Formula	Symmetry	Case	experiment	Functional	Remark	Result
tetragonal CdBa₂Se₂F₂	No. 115	-	-	HSE06+BSE	-	median energy of optical excitations 6.058 eV
PdCo4Ag	F-43m	-	-	PBEsol+SOC	-	calculated bandgap energy 0.0 eV
orthorhombic PdTl₂F₃I	No. 38	-	-	mBJ	-	calculated bandgap energy 1.8 eV
orthorhombic Ti₄C₃O	No. 65	-	-	r2SCAN	-	lattice constant a 6.122 angstrom; b 8.617 angstrom; unit-cell parameter c 3.038 angstrom; mass density 5.045 g/cm^3; ⟨d_NN⟩ 2.133 angstrom
Pb2Ga2O5	Immm	on the lattice of Pb2Al2O5	-	r2SCAN	-	calculated bandgap energy 2.2 eV
rhombohedral lithium thioantimonate(III)	No. 148	+2% biaxial strain in the (0001) plane, other dimensions held	-	MACE-MPA-0 (machine-learned potential)	-	E(ε) − E(0) 2.937 meV per atom; ⟨σ_∥⟩ (tension positive) 1.059 GPa
orthorhombic europium tribromide	No. 63	-	-	r2SCAN+D3(BJ)	-	DOS within ~0.2 eV of E_F 0.852 states/eV per atom; spin polarization P close to the Fermi level 84.17 %; largest atomic spin magnetic moment 6.131 Bohr magnetons
rhombohedral Ir₃Ru₃V₂	No. 166	+5.4% shear strain between [0001] and [11-20]	-	HSE06	doubtful: the k-mesh, or the interpolation on it, may be too coarse	DOS within ~0.2 eV of E_F 0.606 states/eV per atom
orthorhombic AlCuNb	No. 74	-	-	r2SCAN	doubtful: two programs disagree under PBEsol	DOS within ~0.2 eV of E_F 0.485 states/eV per atom
rhombohedral VMnSc₂O₆	No. 146	-	-	r2SCAN	-	formation energy -3.1 eV per atom
trigonal V₂CrBaO₈	No. 164	-	-	AM05	-	magnetic moment per atom 0.2 μ_B/atom
tetragonal Zr₂LaCd₃	No. 123	-	-	HSE06	-	calculated bandgap energy 0.0 eV
hexagonal In₄AuCoLa₁₂	No. 189	-	-	r2SCAN	-	volume per atom 32 Å³/atom
rhombohedral Zn₄Ir₃	No. 166	-	-	r2SCAN	-	lattice constant a 4.237 angstrom; unit-cell parameter c 19.99 angstrom; mass density 13.44 g/cm^3; ⟨d_NN⟩ 2.510 angstrom
hexagonal Sn₂InFe₃	No. 191	at 16 GPa	-	PBEsol	-	ΔV/V -9.600 %
monoclinic AgNiCoSb₄	No. 12	+1% biaxial strain in the (010) plane	-	AM05	-	DOS within ~0.4 eV of E_F 0.567 states/eV per atom
tetragonal Al₂Fe₅Cr	No. 139	-	-	PBEsol	without LO-TO splitting	ω_max(Γ) 400 cm-1
HgMg2S2Te	P3m1	+1% uniaxial strain along [0001], other dimensions held	-	vdW-DF3-opt1	-	E(ε) − E(0) 0.486 meV per atom; uniaxial stress (tension positive) 0.760 GPa
tetragonal Al₃Ni₂	No. 139	-	-	r2SCAN	-	volume per atom 12 Å³/atom
tetragonal AlPt₄Mg₃	No. 139	-	-	PBEsol	-	volume per atom 15 Å³/atom
monoclinic Sn₂Ni₃Co₃	No. 6	-	-	HISS	-	calculated bandgap energy 0.0 eV
Ti5Fe4Au	P4/mmm	-	-	HSE06	-	formation energy 0.0 eV per atom
orthorhombic lead(II) zirconate	No. 38	+1.5% shear strain between [100] and [010]	-	HSE06	-	⟨d_NN⟩ 2.090 angstrom; shortest Pb–neighbor distance in the first coordination shell 2.331 angstrom; longest Pb bond length in the first coordination shell 2.654 angstrom
Ti6CoAg	I4/mmm	-	-	HSE06	-	formation energy 0.1 eV per atom
tetragonal SnBaLi₂O₄	No. 121	-	-	r2SCAN	-	formation energy -2.3 eV per atom
rhombohedral AgCa₂LiCl₆	No. 146	-	-	PBEsol	-	volume per atom 24 Å³/atom
TaNbWMo	P4/nmm	-	-	r2SCAN	-	DOS within ~0.4 eV of E_F 0.728 states/eV per atom; energy per atom referenced to the P4mm atomic arrangement 1.070 meV per atom
Sn2TeS6	P-31m	-	-	r2SCAN+D3(BJ)	-	compression modulus 33 GPa
Ni4Co4Si3Ge	Pm	on the lattice of Pt4Co4Si3Ge	-	HSE06	-	DOS within ~0.4 eV of E_F 0.306 states/eV per atom; spin polarization P close to the Fermi level -6.46 %; largest atomic spin magnetic moment 1.861 Bohr magnetons
monoclinic InCdLiSe₃	No. 8	+3% biaxial strain in the (010) plane	-	r2SCAN	-	calculated min. direct gap 1.378 eV
hexagonal Co₃Mo	No. 187	-	Co3Mo (P63/mmc): volume = 11.69 Å³/atom (diffraction)	HSE06	doubtful: it relaxed to a cell whose proportions differ from the given one's by over 8%	volume per atom 13 Å³/atom
rutile vanadium(IV) oxide	No. 136	-1.5% uniaxial strain along [110]	-	MACE-MPA-0 (machine-learned potential)	-	E(ε) − E(0) 2.177 meV per atom; uniaxial stress (tension positive) -4.549 GPa